First-principles data

## Ir2AlGe2 (P-3m1), element: Ge
PBEsol, harmonic results
lowest Γ-point optical phonon frequency (PBEsol, negative if imaginary): 110 1/cm
highest Γ-point phonon frequency without LO-TO splitting (PBEsol): 332 1/cm
lowest phonon frequency at cell-doubling q-points (PBEsol, negative if imaginary): 53 1/cm
GGA-PBEsol frequency of the leading phonon instability (negative, 0 if absent): 0 1/cm
highest phonon frequency calculated with PBEsol: 350 1/cm
mean vibrational frequency calculated with the PBEsol functional: 167 1/cm

## BaHg2Tl2 (I4/mmm), element: Ba
PBEsol, harmonic results
lowest Γ-point optical phonon frequency (PBEsol, negative if imaginary): 24 1/cm
highest Γ-point phonon frequency without LO-TO splitting (PBEsol): 115 1/cm
lowest phonon frequency at cell-doubling q-points (PBEsol, negative if imaginary): 16 1/cm
GGA-PBEsol frequency of the leading phonon instability (negative, 0 if absent): 0 1/cm
highest phonon frequency calculated with PBEsol: 124 1/cm
mean vibrational frequency calculated with the PBEsol functional: 60 1/cm

## Sc3AlBr3 (Pm-3m), element: Sc
PBEsol, harmonic results
lowest Γ-point optical phonon frequency (PBEsol, negative if imaginary): 68 1/cm
highest Γ-point phonon frequency without LO-TO splitting (PBEsol): 339 1/cm
lowest phonon frequency at cell-doubling q-points (PBEsol, negative if imaginary): 42 1/cm
GGA-PBEsol frequency of the leading phonon instability (negative, 0 if absent): 0 1/cm
highest phonon frequency calculated with PBEsol: 347 1/cm
mean vibrational frequency calculated with the PBEsol functional: 165 1/cm

## TaAu2 (I4/mmm), element: Au
PBEsol, harmonic results
lowest Γ-point optical phonon frequency (PBEsol, negative if imaginary): 85 1/cm
highest Γ-point phonon frequency without LO-TO splitting (PBEsol): 160 1/cm
lowest phonon frequency at cell-doubling q-points (PBEsol, negative if imaginary): 44 1/cm
GGA-PBEsol frequency of the leading phonon instability (negative, 0 if absent): 0 1/cm
highest phonon frequency calculated with PBEsol: 173 1/cm
mean vibrational frequency calculated with the PBEsol functional: 109 1/cm

## NbO(PO4) (C2/c)
PBEsol, harmonic results
lowest Γ-point optical phonon frequency (PBEsol, negative if imaginary): -173 1/cm
highest Γ-point phonon frequency without LO-TO splitting (PBEsol): 1124 1/cm
lowest phonon frequency at cell-doubling q-points (PBEsol, negative if imaginary): -161 1/cm
GGA-PBEsol frequency of the leading phonon instability (negative, 0 if absent): -173 1/cm
highest phonon frequency calculated with PBEsol: 1203 1/cm

## Th2Au2Cd (P4/mbm), element: Au
PBEsol, harmonic results
lowest Γ-point optical phonon frequency (PBEsol, negative if imaginary): 52 1/cm
highest Γ-point phonon frequency without LO-TO splitting (PBEsol): 139 1/cm
lowest phonon frequency at cell-doubling q-points (PBEsol, negative if imaginary): 11 1/cm
GGA-PBEsol frequency of the leading phonon instability (negative, 0 if absent): 0 1/cm
highest phonon frequency calculated with PBEsol: 139 1/cm
mean vibrational frequency calculated with the PBEsol functional: 82 1/cm

## ErPO4 (Cmcm)
PBEsol, harmonic results
lowest Γ-point optical phonon frequency (PBEsol, negative if imaginary): 55 1/cm
highest Γ-point phonon frequency without LO-TO splitting (PBEsol): 1072 1/cm
lowest phonon frequency at cell-doubling q-points (PBEsol, negative if imaginary): 41 1/cm
GGA-PBEsol frequency of the leading phonon instability (negative, 0 if absent): 0 1/cm
highest phonon frequency calculated with PBEsol: 1163 1/cm
mean vibrational frequency calculated with the PBEsol functional: 466 1/cm
observed: ErPO4 (I41/amd): highest zone-centre phonon = 1060 cm⁻¹ (single crystal, 295 K, polarised Raman scattering)

## LiMgSCl (P4/nmm)
PBEsol, harmonic results
lowest Γ-point optical phonon frequency (PBEsol, negative if imaginary): 100 1/cm
highest Γ-point phonon frequency without LO-TO splitting (PBEsol): 339 1/cm
lowest phonon frequency at cell-doubling q-points (PBEsol, negative if imaginary): 49 1/cm
GGA-PBEsol frequency of the leading phonon instability (negative, 0 if absent): 0 1/cm
highest phonon frequency calculated with PBEsol: 407 1/cm
mean vibrational frequency calculated with the PBEsol functional: 211 1/cm

## Na2BaUOS4 (Imm2)
PBEsol, harmonic results
lowest Γ-point optical phonon frequency (PBEsol, negative if imaginary): 31 1/cm
highest Γ-point phonon frequency without LO-TO splitting (PBEsol): 417 1/cm
lowest phonon frequency at cell-doubling q-points (PBEsol, negative if imaginary): -29 1/cm
GGA-PBEsol frequency of the leading phonon instability (negative, 0 if absent): -29 1/cm
highest phonon frequency calculated with PBEsol: 587 1/cm

## NaPdTl2 (P4/mmm)
PBEsol, harmonic results
lowest Γ-point optical phonon frequency (PBEsol, negative if imaginary): 52 1/cm
highest Γ-point phonon frequency without LO-TO splitting (PBEsol): 145 1/cm
lowest phonon frequency at cell-doubling q-points (PBEsol, negative if imaginary): -11 1/cm
highest phonon frequency calculated with PBEsol: 173 1/cm

## KTaMo2O9 (Cm)
PBEsol, harmonic results
lowest Γ-point optical phonon frequency (PBEsol, negative if imaginary): 48 1/cm
highest Γ-point phonon frequency without LO-TO splitting (PBEsol): 945 1/cm
lowest phonon frequency at cell-doubling q-points (PBEsol, negative if imaginary): -40 1/cm
GGA-PBEsol frequency of the leading phonon instability (negative, 0 if absent): -40 1/cm
highest phonon frequency calculated with PBEsol: 985 1/cm

## LaC6 (R-3m)
PBEsol, harmonic results
lowest Γ-point optical phonon frequency (PBEsol, negative if imaginary): 106 1/cm
highest Γ-point phonon frequency without LO-TO splitting (PBEsol): 1533 1/cm
lowest phonon frequency at cell-doubling q-points (PBEsol, negative if imaginary): 45 1/cm
GGA-PBEsol frequency of the leading phonon instability (negative, 0 if absent): 0 1/cm
highest phonon frequency calculated with PBEsol: 1539 1/cm
mean vibrational frequency calculated with the PBEsol functional: 750 1/cm

## LaNi2P2 (I4/mmm)
PBEsol, harmonic results
lowest Γ-point optical phonon frequency (PBEsol, negative if imaginary): 99 1/cm
highest Γ-point phonon frequency without LO-TO splitting (PBEsol): 330 1/cm
lowest phonon frequency at cell-doubling q-points (PBEsol, negative if imaginary): 81 1/cm
GGA-PBEsol frequency of the leading phonon instability (negative, 0 if absent): 0 1/cm
highest phonon frequency calculated with PBEsol: 354 1/cm
mean vibrational frequency calculated with the PBEsol functional: 200 1/cm

## SrCo2Al9 (P6/mmm), element: Al
PBEsol, harmonic results
lowest Γ-point optical phonon frequency (PBEsol, negative if imaginary): 72 1/cm
highest Γ-point phonon frequency without LO-TO splitting (PBEsol): 472 1/cm
lowest phonon frequency at cell-doubling q-points (PBEsol, negative if imaginary): 60 1/cm
GGA-PBEsol frequency of the leading phonon instability (negative, 0 if absent): 0 1/cm
highest phonon frequency calculated with PBEsol: 476 1/cm
mean vibrational frequency calculated with the PBEsol functional: 242 1/cm

## Ca4LaN3 (R-3m)
PBEsol, harmonic results
lowest Γ-point optical phonon frequency (PBEsol, negative if imaginary): 17 1/cm
highest Γ-point phonon frequency without LO-TO splitting (PBEsol): 475 1/cm
lowest phonon frequency at cell-doubling q-points (PBEsol, negative if imaginary): 9 1/cm
GGA-PBEsol frequency of the leading phonon instability (negative, 0 if absent): 0 1/cm
highest phonon frequency calculated with PBEsol: 475 1/cm
mean vibrational frequency calculated with the PBEsol functional: 224 1/cm

## cubic perovskite BaNbO3 (Pm-3m), element: O
PBEsol, harmonic results
lowest Γ-point optical phonon frequency (PBEsol, negative if imaginary): 129 1/cm
highest Γ-point phonon frequency without LO-TO splitting (PBEsol): 540 1/cm
lowest phonon frequency at cell-doubling q-points (PBEsol, negative if imaginary): 87 1/cm
GGA-PBEsol frequency of the leading phonon instability (negative, 0 if absent): 0 1/cm
highest phonon frequency calculated with PBEsol: 704 1/cm
mean vibrational frequency calculated with the PBEsol functional: 310 1/cm